Calculated properties

compound & space group & case & method & result & expt. \\
\hline
gadolinium thorium germanide (GdThGe$_{4}$) & P6/mmm & - & r2SCAN & magnetic moment 0.00 Bohr magnetons per atom & - \\
sodium rhodium germanide (NaRhGe) & P4/nmm & - & r2SCAN & mean atomic volume 19.5 Å3/atom & - \\
cesium chromium selenide (CsCr$_{5}$Se$_{8}$) & C2/m & - & r2SCAN & effective electron mass m$_{n}$* in the direction of lowest mass 0.74 m₀; electron effective mass in the heaviest direction 6.50 m₀; electron DOS mass 1.75 m₀; energy of the next band above the CBM at the same k-point, relative to the CBM 0.28 eV; minimum energy separation to the next conduction band for states near the CBM 0.18 eV; m$_{h}$* along the lightest direction 0.71 m₀ & - \\
lithium boride (LiB$_{6}$) & Cmmm & - & PBE & ΔE$_{f}$ -0.17 eV/atom & - \\
NaCd4P3 & R-3m & - & HSE06 & calculated energy band gap 0.65 eV & NaCd4P3 (R-3m): band gap = 1.0 eV (nanostructure, diffuse reflectance) \\
potassium indium telluride (KInTe$_{2}$) & I4/mcm & - & r2SCAN & mean atomic volume 35.2 Å3/atom & volume = 33.53 Å³/atom (diffraction) \\
lanthanum gallium chloride (La$_{3}$Ga$_{4}$Cl) & I4/mcm & - & r2SCAN & mass per unit volume 6.33 g cm⁻³; energy above the lowest-energy combination of other phases -32 meV atom⁻¹; atomization energy per atom 4.21 eV/atom; density of states at the Fermi level 0.30 per eV per atom & - \\
BaCuSF & Cmcm & - & r2SCANh & calculated energy band gap 2.12 eV & BaCuSF (P4/nmm): band gap = 3.2 eV (298 K, bulk, undoped) \\
BOF & Amm2 & - & r2SCAN+rVV10 & ΔE$_{f}$ -2.73 eV/atom & BOF (phase not stated): formation enthalpy = -2.826 eV/atom (298.15 K, solution calorimetry) \\
Fe7Co4Si5 & I-42m & - & r2SCAN & maximum local magnetic moment 2.87 μ_B; saturation magnetic polarisation J$_{s}$ 1.10 T; magnitude of the spin polarization at the Fermi level 62 %; energy of the lowest non-ferromagnetic order relative to the ferromagnetic state 104 meV per magnetic atom & - \\
cobalt phosphide (Co$_{9}$P) & C2/m & - & r2SCAN & magnetic moment 1.54 Bohr magnetons per atom & - \\
Bi2PtO4 & C2/c & - & r2SCAN+rVV10 & mean atomic volume 15.8 Å3/atom & - \\
SrS2 & I4/mcm & - & r2SCAN+rVV10 & mean atomic volume 23.6 Å3/atom & - \\
N$_{2}$S$_{3}$O & Cc & - & r2SCAN+D4 & ΔE$_{f}$ 0.11 eV/atom & - \\
LiSi2N3 & Cmc21 & - & HSE06 & calculated energy band gap 6.50 eV & band gap = 6.4 eV (powder) \\
strontium copper oxide (SrCuO$_{2}$) & P4$_{2}$/mmc & - & r2SCAN+rVV10 & mass per unit volume 5.67 g cm⁻³; energy above the lowest-energy combination of other phases 26 meV atom⁻¹; atomization energy per atom 4.91 eV/atom & SrCuO2 (Cmcm): density = 5.32 g/cm³ (single crystal, X-ray density) \\
ordered In$_{0.5}$Al$_{0.5}$S & I4/mcm & - & r2SCAN & weight loss as sulfur in the first decomposition step 7.8 % & - \\
(PCl$_{3}$)(P$_{4}$O$_{9}$) & R3m & - & r2SCAN+D4 & magnetic moment 0.00 Bohr magnetons per atom & - \\
calcium lanthanum boride (CaLaB$_{8}$) & Cmmm & - & PBE & mass per unit volume 4.07 g cm⁻³; energy above the lowest-energy combination of other phases 14 meV atom⁻¹; atomization energy per atom 6.09 eV/atom; density of states at the Fermi level 0.17 per eV per atom & - \\
cesium lutetium cadmium sulfide (CsLuCd$_{3}$S$_{5}$) & R3m & - & HSE06 & calculated energy band gap 2.68 eV & - \\
copper vanadium sulfide (Cu$_{3}$V$_{4}$S$_{8}$) & Cm & - & r2SCAN & mass per unit volume 4.28 g cm⁻³; energy above the lowest-energy combination of other phases 73 meV atom⁻¹; atomization energy per atom 4.52 eV/atom & - \\
potassium calcium cobalt arsenide (KCaCo$_{4}$As$_{4}$) & P4/mmm & - & r2SCAN & maximum local magnetic moment 0.07 μ_B; magnitude of the spin polarization at the Fermi level 15 % & - \\
Er$_{7}$Os$_{2}$Po$_{2}$ & Imm2 & - & r2SCAN & mean atomic volume 26.7 Å3/atom & - \\
A-site-ordered perovskite LaMn$_{3}$Cr$_{4}$O$_{12}$ & - & - & HSE06 & maximum local magnetic moment 3.34 μ_B; saturation magnetic polarisation J$_{s}$ 0.00 T; energy of the lowest non-ferromagnetic order relative to the ferromagnetic state -9 meV per magnetic atom & - \\
intermetallic Cs$_{2}$NaCd$_{3}$ & P6$_{3}$/mmc & NM calculation & r2SCAN & mass per unit volume 4.41 g cm⁻³; density of states at the Fermi level 0.699 per eV per atom & - \\
Ca$_{2}$AlSbO$_{6}$ & Fm-3m & - & PBE & elastic shear modulus 99 GPa; Young modulus 247 GPa & - \\
sodium cobalt chloride (Na$_{3}$CoCl$_{6}$) & R-3 & - & r2SCAN+U & maximum local magnetic moment 2.99 μ_B; saturation magnetic polarisation J$_{s}$ 0.00 T; energy of the lowest non-ferromagnetic order relative to the ferromagnetic state -1 meV per magnetic atom & - \\
beryllium manganese aluminum oxide (BeMnAl$_{2}$O$_{6}$) & P-1 & - & r2SCAN+U & elastic shear modulus 155 GPa; Young modulus 380 GPa & - \\
LiBi$_{3}$O$_{4}$Cl$_{2}$ & Amm2 & - & r2SCAN+rVV10 & magnetic moment 0.00 Bohr magnetons per atom & - \\
intermetallic HfZr$_{2}$Rh$_{3}$Bi$_{3}$ & Imm2 & - & r2SCAN+D4 & magnetic moment 0.00 Bohr magnetons per atom & - \\
HP$_{2}$O$_{2}$F$_{3}$ & P-1 & - & r2SCAN+D4 & mean atomic volume 14.8 Å3/atom & - \\
TaFeAs4 & Cm & - & PBE & ΔE$_{f}$ -0.20 eV/atom & - \\